Calculated properties

trigonal InGeTe3 (space group P-31m, no. 162) was studied in HSE, where its calculated smallest direct gap equals 1.189 eV.

trigonal Ni2AuCuSn4 (space group P-3m1, no. 164) was studied in HSE, where its volume equals 19 Å³/atom.

Experimentally, P (yellow, I-43m) has a refractive index of 2.1168. A7 P was studied in MS-B86bl, where its reflectance at 589 nm equals 59.84 %, its refractive index at 589 nm equals 4.914, its extinction coefficient at 589 nm equals 3.738, its refractive index at 193 nm equals 1.339 and its extinction coefficient at 193 nm equals 3.315.

Experimentally, unstrained Cu2CdSiS4 (orthorhombic, Pmn21) has a band gap of 2.45 eV. Within PBEsol0, wurtz-stannite Cu2CdSiS4 (-0.75% isotropic strain within the (010) plane) is found to have a calculated band gap of 3.0 eV.

dhcp Al (+2.25% isotropic strain within the (0001) plane) was studied in GGA-PBEsol, where its lowest optical phonon at the zone centre (negative if imaginary) equals 87.91 cm⁻¹.

Within PET-OMat-S (machine-learned potential), orthorhombic LiGe2As3 (space group Imm2, no. 44) is found to have a volume of 24 Å³/atom.

Experimentally, Co3B (Pnma) has a saturation moment per atom of 0.84 μB (printed per 3d atom). tetragonal Co3B (space group I-42m, no. 121) was studied in HSE, where its magnetic moment equals 1.2 μB/atom.

Measurements on unstrained CaSiO3 (P-1) find a volume of 12.18 Å³/atom (diffraction). Within WC, cubic CaSiO3 perovskite (-2.25% isotropic strain within the (001) plane) is found to have a volume of 9 Å³/atom.

Within HSE, orthorhombic Ru2CoAgAl6 (space group Amm2, no. 38) is found to have a calculated band gap of 0.0 eV.

In the lab, Kr (solid, Fm-3m) at ambient pressure shows a band gap of 11.7 eV (20 K, optical absorption). cubic Kr (space group Fm-3m, no. 225) (under 4.5 GPa pressure) was studied in B3LYP, where its calculated band gap equals 9.3 eV.

Mo3VS8 (space group P-6m2) (-1.5% biaxial strain in the (0001) plane) was studied in vdW-DF2, where its calculated band gap equals 0.0 eV.

Within HISS, orthorhombic C4H12Ge (space group Pnma, no. 62) (fixed C4H12Si cell) is found to have a calculated band gap of 7.6 eV.